First-principles data

crystal; symmetry; system; method; remark; formation energy [eV atom⁻¹]; expt.
rhombohedral Ba4Ti3SnO12; R3m, rhombohedral; -; DFT-PBE; -; -2.87; -
monoclinic Ga8P7Sb; Cm, monoclinic; -; DFT (LDA); doubtful: it includes the strain energy of another functional's geometry; -0.31; -
monoclinic Ga3AsSbP; Cm, monoclinic; -; vdW-DF-cx; doubtful: it includes the strain energy of another functional's geometry; -0.22; -
CdP2; I4122; -; DFT-r2SCAN; -; -0.18; -
orthorhombic Hf3SiO8; Immm, orthorhombic; -; LAK; doubtful: it includes the strain energy of another functional's geometry; -3.55; -
tetragonal SrCaHfZrO6; I-4, tetragonal; -; DFT-PBE; -; -3.33; -
monoclinic Hf3GeO8; C2/m, monoclinic; -; DFT-PBE; doubtful: it includes the strain energy of another functional's geometry; -3.01; -
trigonal WSSe; P3m1, trigonal; -; PET-MAD-S 1.6+D3(BJ) (machine-learned potential); -; -0.81; -
orthorhombic chromium monoboride; -; -; DFT (LDA); doubtful: it includes the strain energy of another functional's geometry; -0.58; formation enthalpy -75.31 kJ/mol (298 K)
orthorhombic Ta2NbCN2; Amm2, orthorhombic; -; DFT-PBE; -; -0.91; -
orthorhombic NiBiP; Pca21, orthorhombic; -; DFT-PBE; doubtful: it includes the strain energy of another functional's geometry; -0.02; -
C15 HfNi2; Fd-3m, cubic; -; SevenNet-0 (machine-learned potential); -; -0.49; -
trigonal cesium scandium double molybdate; P-3m1, trigonal; -; RPBE; -; -2.43; -
tetragonal In2AlAs3; I-4m2, tetragonal; -; DFT-r2SCAN; -; -0.46; -
CdZnCl4; -; two-dimensional crystal; DFT-PBE; -; -1.10; -
β-ZrSi; Cmcm; -; DFT-PBEsol; -; -1.03; ZrSi (FeB type, Pnma): formation enthalpy -37 kcal/mol (298 K)
Zn3InSe3S; P4/mmm; -; DFT-PBEsol; -; -0.44; -
monoclinic molybdenum(IV) telluride; P21/m, monoclinic; -; rev-vdW-DF2; -; -0.24; formation enthalpy -84 kJ/mol, or -0.2902 eV/atom (powder, 298.15 K, quoted from O'Hare and Hope)
orthorhombic ScNbSi2; Pmc21, orthorhombic; -; DFT (LDA); doubtful: it includes the strain energy of another functional's geometry; -0.81; -
Be2Zn3O5; Imm2; -; LAK; doubtful: it includes the strain energy of another functional's geometry; -2.15; -
δ-GaSe; P63mc; sheet, 1 layer; SevenNet-0+D3(BJ) (machine-learned potential); -; -0.52; -
orthorhombic Al4HfZrO10; Amm2, orthorhombic; -; DFT-PBE; doubtful: it includes the strain energy of another functional's geometry; -3.11; -
NaAg3Li4Se4; P-43m; -; PET-OMat-S (machine-learned potential); -; -0.78; -
rhombohedral PtNiS2; R3m, rhombohedral; two-dimensional crystal, 1 ML; rev-vdW-DF2; -; -0.23; -
Hf3Rh3Si2Ge; P-6; -; PET-MAD-S 1.6 (machine-learned potential); -; -1.05; -
6R-lead diiodide; -; -; PBE+D3(BJ); -; -0.94; PbI2 (trigonal, P-3m1): formation enthalpy -175.5 kJ/mol (298 K)
trigonal Rb3AgCr2O8; P-3m1, trigonal; -; DFT-PBE; -; -1.81; -
monoclinic VNi3Te8; C2/m, monoclinic; -; r2SCAN+rVV10; doubtful: it includes the strain energy of another functional's geometry; -0.26; -
monoclinic HfPtSe2Te2; Pm, monoclinic; -; PBE+D3(BJ); -; -0.65; -
monoclinic GaAlSb2; Cm, monoclinic; -; PBE+D3; doubtful: it includes the strain energy of another functional's geometry; -0.17; -
rhombohedral In2GaAl2As5; R3m, rhombohedral; -; DFT-PBE; -; -0.33; -
trigonal ScSnGeSbSeS4; P3m1, trigonal; -; DFT (LDA); doubtful: it includes the strain energy of another functional's geometry; -0.73; -